DFT results

- ScGe3O6H3 (#160): DFT-r2SCAN (remark: doubtful) hole eff. mass (directional harmonic avg.) 4.137 m_0
- Al13P2 (aluminum phosphide) (#166): DFT-r2SCAN cell volume per atom 24.3 Å^3/atom
- YNiO3 (yttrium nickel oxide) (#62): DFT-PBEsol density of electronic states g(E) within roughly 0.4 eV on either side of the Fermi level 0.320 states/eV per atom, near-E_F spin polarization -2.78 %, largest local magnetic moment (spin contribution) 0.546 μ_B [measured: YNiO3 (monoclinic distorted perovskite, insulating state, P21/c): ordered moment 0.7 μB (powder, for Ni)]
- intermetallic Ba2Pt3HgSn4 (#115): DFT-r2SCAN formation energy per atom -0.76 eV atom⁻¹
- Cs2CeBr6 (P-3m1), on the lattice of Cs2CeCl6: PBEsol+D3(BJ) computed VBM–CBM gap 1.26 eV
- WAs (tungsten arsenide) (#63): DFT-PBEsol K_0 217 GPa
- CaPd3B (calcium palladium boride) (#221): EV93 density of electronic states g(E) within roughly 0.2 eV on either side of the Fermi level 0.715 states/eV per atom
- ordered LiSn1.5Ge0.5Te3 (#12): DFT-PBEsol cell volume per atom 27.0 Å^3/atom
- WS3 (tungsten sulfide) (#221), uniaxial [111] strain of +0.5%: DFT-PBEsol (remark: doubtful: the k-mesh, or the interpolation on it, may be too coarse) cell volume per atom 25.0 Å^3/atom
- Nb5Se3S (#8): DFT (LDA) computed VBM–CBM gap 0.00 eV
- Hf2N2Se (#194): DFT-HSE06 computed E_g^dir 2.807 eV, median optical excitation energy 6.926 eV
- intermetallic TiCoFe4 (#216): RPA@PBEsol (remark: doubtful: it includes the strain energy of another functional's geometry) formation energy per atom -0.05 eV atom⁻¹
- coesite (SiO2), (100)-plane biaxial strain: -1%: evGW0@r2SCAN computed VBM–CBM gap 9.28 eV [measured: unstrained SiO2 (α-quartz, P3121): band gap 8.9 eV]
- HfTaW2C4 (hafnium tantalum tungsten carbide) (#12), biaxially strained by +1.6% in the (001) plane, cell otherwise fixed: DFT-r2SCAN density of electronic states g(E) within roughly 0.2 eV on either side of the Fermi level 0.214 states/eV per atom, total energy per atom referenced to zero strain 14.02 meV per atom, mean in-plane stress σ_∥ (positive = tensile) 12.41 GPa
- P2Te3 (#12): rev-vdW-DF2 (remark: doubtful: it relaxed to a cell whose proportions differ from the given one's by over 8%) computed VBM–CBM gap 0.00 eV
- ordered AlAs0.75Sb0.25 (#160), uniaxial [0001] strain of -2%: DFT-HSE06 ⟨ε_⊥⟩ 0.426 %